Computed values

Ta$_{4}$WRu$_{3}$ (I4/mmm) by HSE06 hybrid DFT (remark: doubtful: it includes the strain energy of another functional's geometry) -> enthalpy of formation -0.5 eV atom⁻¹
AlGe (Cmc2$_{1}$) by GGA-PBEsol -> average volume per atom 21 Å³ per atom
TiPt$_{5}$ (Cmmm), with the lattice vectors of TiRu$_{5}$ by r2SCAN meta-GGA (remark: without LO-TO splitting) -> highest phonon wavenumber at q = 0 (without LO–TO splitting) 265 cm^-1
AuCoS2 (P63/mmc) by DFT-LDA (remark: doubtful: the gap is so narrow that the bands may be crossed or inverted) -> calculated minimum direct band gap 0.574 eV
PtPd$_{2}$Al (Fmmm) by r2SCAN+SOC -> enthalpy of formation -0.7 eV atom⁻¹
Zr$_{2}$RuSi$_{2}$ (Immm), +1% uniaxial strain parallel to [001] by r2SCAN meta-GGA -> calculated band gap 0.0 eV
SnPbGe$_{2}$ (Pmc2$_{1}$), under biaxial strain of -1.6% in the (001) plane by GGA-PBEsol -> D(E) averaged from about 0.2 eV below to about 0.2 eV above E$_{F}$ 0.112 states/eV per atom, energy relative to the unstrained structure 5.225 meV/atom, direction-averaged in-plane stress σ$_{ip}$ (positive for tension) -1.780 GPa
RbGaH$_{4}$ (F-43m), with the lattice vectors of CsGaH$_{4}$ by GGA-PBEsol (remark: without LO-TO splitting) -> highest phonon wavenumber at q = 0 (without LO–TO splitting) 1776 cm^-1
Ga$_{2}$AlPAs$_{2}$ (P3m1) by WC -> m$_{e}$* 0.07 m_0
BeZn$_{2}$CdTe$_{4}$ (P-42m) by GGA-PBEsol -> average volume per atom 28 Å³ per atom
MnPd (Cmmm) by PET-OMat-S (machine-learned potential) (remark: not the ground state) -> average volume per atom 15 Å³ per atom; vs observed: MnPd (P4/mmm): volume 14.84 Å³/atom (diffraction)
Co2GaGe (Fm-3m) by HSE06 hybrid DFT -> magnetization M 0.5 μB per atom